Simulation summary

When LaMgSi in I4/mmm is calculated with r²SCAN+rVV10, the net spin moment is 0.00 μB/atom.

When the (101) surface of orthorhombic YPd2Cu2Ag intermetallic in Imm2 is calculated with r2SCAN meta-GGA, the surface energy σ is 1.46 J/m2.

We ran r2SCAN meta-GGA on RbBaAg2Te4 in I4mm and found that its volume is 32.7 Å³ per atom.

When V2Cr2C3 in Cmcm is calculated with r2SCAN meta-GGA, the heat of formation is -0.26 eV/atom.

When orthorhombic LiSCN in Pnma is calculated with HSE06 hybrid DFT, the volume is 15.4 Å³ per atom.

When triclinic Ag2ZnSnSe2S2 in P1 is calculated with r²SCAN+rVV10, the net spin moment is 0.00 μB/atom.

When rhombohedral GeAs2Se4 in R-3m is calculated with the single-layer tool (HSE06, on r²SCAN+D4's structure), the band gap E_g of an isolated single layer at the HSE06 level is 0.99 eV.

When rhombohedral InSb3Te6 in R-3m is calculated with r²SCAN+rVV10, the heat of formation is -0.20 eV/atom.

We ran r2SCAN meta-GGA on the (001) surface of tetragonal magnesium mercury zinc selenide Mg2HgZn2Se5 in I-4m2 and found that its surface energy σ is 0.23 J/m2.

When CdHCl3 in P21/m is calculated with r²SCAN+rVV10, the heat of formation is -1.09 eV/atom.

We ran r²SCAN+rVV10 on orthorhombic niobium boride Nb2B3 in Cmcm and found that its heat of formation is -0.83 eV/atom.

We ran r²SCAN+rVV10 on RuTe7Se32 in P1 and found that its calculated electronic band gap is 0.36 eV.

We ran r²SCAN+rVV10 on monoclinic CaB2N2H10 in C2 and found that its exfoliation energy per unit area is 17.4 meV/Å².

When trigonal indium tungsten oxide InWO4 in P-3m1 is calculated with r2SCAN meta-GGA, the volume is 18.3 Å³ per atom.

We ran r2SCAN meta-GGA on the (112) surface of D022 HfAl3 (remark: on (112), with the saddle 0.31 eV below the gas) and found that its r2SCAN H2O(g) dissociative chemisorption barrier is 0.00 eV.

When the (103) surface of triclinic Ge15RuTe8Se8 in P1 is calculated with r2SCAN meta-GGA (remark: may be polar), the surface energy σ is 0.24 J/m2.

When the (001) surface of monoclinic MoSb2Se in P2_1/c is calculated with r2SCAN meta-GGA (remark: on the Se side of (001), next to Sb), the NH3 dissociation barrier relative to the adsorbed molecule at the r2SCAN level is 1.08 eV, the r2SCAN NH3(g) dissociative chemisorption barrier is 0.75 eV, the energy of dissociatively adsorbed NH3 with adjacent fragments, using the r²SCAN functional is 0.20 eV and the TS energy for NH3 bond scission calculated with the r2SCAN meta-GGA is 0.745 eV.

We ran r2SCAN meta-GGA on the (211) surface of Mg6SiO8 in Fm-3m and found that its surface energy σ is 2.25 J/m2.

We ran r2SCAN meta-GGA on Ti3IrN in Imma and found that its heat of formation is -1.31 eV/atom.

When orthorhombic HfIr2 intermetallic in Cmmm is calculated with r2SCAN meta-GGA, the heat of formation is -0.92 eV/atom.

When cubic Ni2TaGa intermetallic in Fm-3m is calculated with r2SCAN meta-GGA, the net spin moment is 0.00 μB/atom.

When monoclinic potassium lutetium bismuth chloride K16LuBi7Cl40 in Cm is calculated with HSEsol, the net spin moment is 0.00 μB/atom.

We ran r2SCAN meta-GGA on the (100) surface of tetragonal CrNi6Cu intermetallic in P4/mmm and found that its surface energy σ is 2.45 J/m2.

Measurements on SrRu2As2 (I4/mmm) find a band gap of 0 eV (a metal, no gap). We ran DFT (PBEsol) on tetragonal strontium ruthenium arsenide SrRu2As2 in I4/mmm and found that its calculated electronic band gap is 0.00 eV.

In experiments on Sr2SiS4 (P21/m), the density is 3.23 g/cm³ (monoclinic, X-ray density). We ran r2SCAN meta-GGA on monoclinic Sr2SiS4 in P2_1/m and found that its theoretical density is 3.19 g/cc, its E_hull (compound itself excluded from the hull) is -60 meV atom⁻¹ and its cohesive energy is 4.68 eV/atom.

We ran r²SCAN+rVV10 on monoclinic Sc5AsTe5 in C2/m and found that its minimum site-exchange energy of two unlike atoms is 0.34 eV.

When orthorhombic barium lanthanum copper selenide BaLaCuSe3 in Pnma is calculated with r²SCAN+rVV10, the modulus of elasticity in shear is 25 GPa and the Young's modulus E is 64 GPa.

We ran RPBE on the (100) surface of monoclinic palladium boride Pd5B in P2_1/c and found that its surface energy σ is 1.27 J/m2.

We ran r²SCAN+rVV10 on a neutral gallium-site vacancy in hexagonal Cu2HfGa intermetallic in P6_3/mmc and found that its total magnetic moment difference (cell with one vacancy minus perfect cell) is 0.00 Bohr magnetons.

We ran HSE06 hybrid DFT on orthorhombic strontium gallium oxide Sr5Ga6O14 in Cmc2_1 and found that its calculated electronic band gap is 4.72 eV.

When sulvanite-type Cu3TaSe4 is calculated with r2SCAN meta-GGA, the volume is 22.8 Å³ per atom.

We ran DFT (PBEsol) on tetragonal strontium vanadium oxide Sr2V5O9 in P4/mmm and found that its compression modulus is 211 GPa.